First-principles data

NaYP2S6 (P-1) | DFT (r2SCAN) | unit-cell parameter a: 6.935 Å | b lattice parameter: 7.162 Å | c-axis lattice parameter: 9.175 Å
Ba2Sr2Sb2O (I4/mmm), Si substituting for Sb, 1 in 10 | DFT (r2SCAN) | unit-cell parameter a: 5.067 Å | c-axis lattice parameter: 18.04 Å | average bond length at the dopant site (9 nearest neighbors): 3.495 Å | relative change in mean atomic volume: -0.686 %
AlCuCo (No. 216), lithium at the copper position ($\mathrm{Li_{Cu}}$), 1 in 16 | DFT (r2SCAN) | unit-cell parameter a: 5.583 Å | average bond length at the dopant site (8 nearest neighbors): 2.404 Å | relative change in mean atomic volume: 5.722 %
MnFe2Pt2Ni5 (C2/m), Cr substituting for Fe, 1 in 6 | DFT-PBEsol (remark: doubtful) | unit-cell parameter a: 8.023 Å | b lattice parameter: 3.633 Å | c-axis lattice parameter: 8.111 Å | average bond length at the dopant site (12 nearest neighbors): 2.534 Å | relative change in mean atomic volume: -0.468 %
CsSiTe$_{3}$ (No. 9), phosphorus at the silicon position ($\mathrm{P_{Si}}$) (site 1 of 2), 1 in 8 | DFT (r2SCAN) | unit-cell parameter a: 8.522 Å | b lattice parameter: 14.18 Å | c-axis lattice parameter: 13.60 Å | average bond length at the dopant site (4 nearest neighbors): 2.602 Å | relative change in mean atomic volume: -0.634 %
Pt$_{3}$B (No. 17) | DFT (r2SCAN) | unit-cell parameter a: 3.829 Å | b lattice parameter: 7.265 Å | c-axis lattice parameter: 3.964 Å
Bi3InS6 (Cmc21), P substituting for S (site 1 of 4), 1 in 24 | DFT (r2SCAN) | unit-cell parameter a: 11.26 Å | b lattice parameter: 13.88 Å | c-axis lattice parameter: 6.703 Å | mean nearest-neighbor distance d$_{NN}$ of the dopant site: 2.510 Å | relative change in mean atomic volume: 2.150 %
GaRhLi$_{2}$ (No. 216) | DFT (r2SCAN) | unit-cell parameter a: 5.937 Å; vs measured: a = 6.032 Å
Sn$_{4}$Pt$_{3}$La$_{2}$Mg (No. 21), bismuth at the tin position ($\mathrm{Bi_{Sn}}$) (site 3 of 3), 1 in 12 | DFT (r2SCAN) | unit-cell parameter a: 6.397 Å | b lattice parameter: 6.379 Å | c-axis lattice parameter: 11.48 Å | average bond length at the dopant site (5 nearest neighbors): 2.896 Å | relative change in mean atomic volume: 0.887 %
Ca2IrPd3Sn4 (P-4m2), Pb substituting for Sn (site 1 of 3), 1 in 16 | DFT (r2SCAN) | unit-cell parameter a: 4.409 Å | c-axis lattice parameter: 11.32 Å | average bond length at the dopant site (4 nearest neighbors): 2.809 Å | relative change in mean atomic volume: 0.690 %
AlGaCuHf (No. 47), indium at the gallium position ($\mathrm{In_{Ga}}$), 1 in 8 | DFT (r2SCAN) | unit-cell parameter a: 3.978 Å | b lattice parameter: 3.960 Å | c-axis lattice parameter: 4.042 Å | average bond length at the dopant site (12 nearest neighbors): 2.870 Å | relative change in mean atomic volume: 1.438 %
Fe$_{3}$O$_{4}$ (No. 38), boron at the oxygen position ($\mathrm{B_{O}}$) (site 2 of 3), 1 in 24 | DFT (r2SCAN) | unit-cell parameter a: 9.878 Å | b lattice parameter: 2.789 Å | c-axis lattice parameter: 9.783 Å | average bond length at the dopant site (4 nearest neighbors): 2.024 Å | relative change in mean atomic volume: 0.158 %
rutile SnO$_{2}$, palladium at the tin position ($\mathrm{Pd_{Sn}}$), 25% Pd | hybrid DFT (HSE06) | unit-cell parameter a: 4.687 Å | c-axis lattice parameter: 3.172 Å | average bond length at the dopant site (6 nearest neighbors): 1.998 Å | relative change in mean atomic volume: -3.333 %
ScBa$_{2}$AsO$_{6}$ (No. 225), nitrogen at the oxygen position ($\mathrm{N_{O}}$), 1 in 24 | DFT (r2SCAN) | unit-cell parameter a: 8.019 Å | average bond length at the dopant site (2 nearest neighbors): 2.023 Å | relative change in mean atomic volume: 0.534 %
Zn$_{4}$Cd$_{2}$SSe$_{5}$ (No. 8) | DFT (r2SCAN) | unit-cell parameter a: 13.52 Å | b lattice parameter: 4.070 Å | c-axis lattice parameter: 11.62 Å
HfTi$_{3}$ (No. 63) | DFT (r2SCAN) | unit-cell parameter a: 6.029 Å | b lattice parameter: 10.43 Å | c-axis lattice parameter: 4.722 Å | density ρ: 7.204 g/cc | avg. NN distance r$_{NN}$: 2.916 Å | mean interatomic distance between hafnium and its 12 nearest neighbouring atoms: 2.989 Å
Bi$_{2}$CeLi$_{3}$ (No. 164) | DFT-PBEsol | unit-cell parameter a: 4.653 Å | c-axis lattice parameter: 7.367 Å | density ρ: 6.960 g/cc | avg. NN distance r$_{NN}$: 2.884 Å | shortest nearest-neighbor distance: 2.785 Å; vs measured: a = 4.679, c = 7.478 Å (200 K, diffraction)
YHBrI (No. 187), lanthanum at the yttrium position ($\mathrm{La_{Y}}$) (site 2 of 2), 1 in 8 | r2SCAN+D3(BJ) | unit-cell parameter a: 3.935 Å | c-axis lattice parameter: 14.77 Å | average bond length at the dopant site (3 nearest neighbors): 2.358 Å | relative change in mean atomic volume: 1.648 %
CaScNi2Al4 (Amm2), Na substituting for Ca, 1 in 4 | DFT (r2SCAN) | unit-cell parameter a: 6.891 Å | b lattice parameter: 4.008 Å | c-axis lattice parameter: 9.718 Å | average bond length at the dopant site (13 nearest neighbors): 3.049 Å | relative change in mean atomic volume: -0.957 %
MnMoV$_{2}$ (No. 225), iron at the manganese position ($\mathrm{Fe_{Mn}}$), 1 in 8 | DFT (r2SCAN) | unit-cell parameter a: 5.918 Å | average bond length at the dopant site (8 nearest neighbors): 2.567 Å | relative change in mean atomic volume: -0.130 %
Ba4Mg3 (I4/mmm) | DFT (r2SCAN) | unit-cell parameter a: 4.267 Å | c-axis lattice parameter: 35.31 Å
NbTaCAs (No. 187), bismuth at the arsenic position ($\mathrm{Bi_{As}}$) (next to 6 Nb), 1 in 8 | DFT (r2SCAN) | unit-cell parameter a: 3.348 Å | c-axis lattice parameter: 12.02 Å | average bond length at the dopant site (6 nearest neighbors): 2.812 Å | relative change in mean atomic volume: 1.974 %
BaCu2P2 (Cmme), Te substituting for P (4-fold site), 1 in 12 | DFT (r2SCAN) | unit-cell parameter a: 6.169 Å | b lattice parameter: 6.131 Å | c-axis lattice parameter: 9.887 Å | average bond length at the dopant site (4 nearest neighbors): 2.647 Å | relative change in mean atomic volume: 2.417 %
SnGe$_{3}$Si (No. 8) | DFT (r2SCAN) | unit-cell parameter a: 13.59 Å | b lattice parameter: 4.104 Å | c-axis lattice parameter: 10.05 Å
Mn$_{12}$La (No. 139) | DFT-PBEsol (remark: doubtful) | unit-cell parameter a: 8.320 Å | c-axis lattice parameter: 4.522 Å
In$_{2}$Te$_{3}$ (No. 8), arsenic at the tellurium position ($\mathrm{As_{Te}}$) (3-fold site), 1 in 21 | DFT-PBEsol | unit-cell parameter a: 7.492 Å | b lattice parameter: 13.04 Å | c-axis lattice parameter: 4.296 Å | average bond length at the dopant site (3 nearest neighbors): 2.621 Å | relative change in mean atomic volume: -1.724 %
NbHf$_{3}$S$_{8}$ (No. 164) | r2SCAN+D3(BJ) | unit-cell parameter a: 3.569 Å | c-axis lattice parameter: 23.48 Å
Cu$_{3}$Au$_{12}$Mn (No. 123) | DFT (r2SCAN) | unit-cell parameter a: 4.048 Å | c-axis lattice parameter: 15.99 Å
Al$_{3}$In$_{3}$P$_{4}$As$_{2}$ (No. 156) | DFT (r2SCAN) | unit-cell parameter a: 4.066 Å | c-axis lattice parameter: 20.00 Å
IrNaRb$_{2}$Cl$_{6}$ (No. 87) | DFT-PBEsol | unit-cell parameter a: 7.065 Å | c-axis lattice parameter: 10.25 Å
Mo$_{3}$Nb$_{2}$ (No. 166) | DFT (r2SCAN) | unit-cell parameter a: 4.525 Å | c-axis lattice parameter: 13.96 Å | density ρ: 9.533 g/cc | avg. NN distance r$_{NN}$: 2.747 Å | shortest nearest-neighbor distance: 2.737 Å
NiFe$_{2}$Mn (No. 139) | DFT-PBEsol (remark: doubtful) | unit-cell parameter a: 3.455 Å | c-axis lattice parameter: 7.150 Å | density ρ: 8.770 g/cc | avg. NN distance r$_{NN}$: 2.443 Å | shortest nearest-neighbor distance: 2.443 Å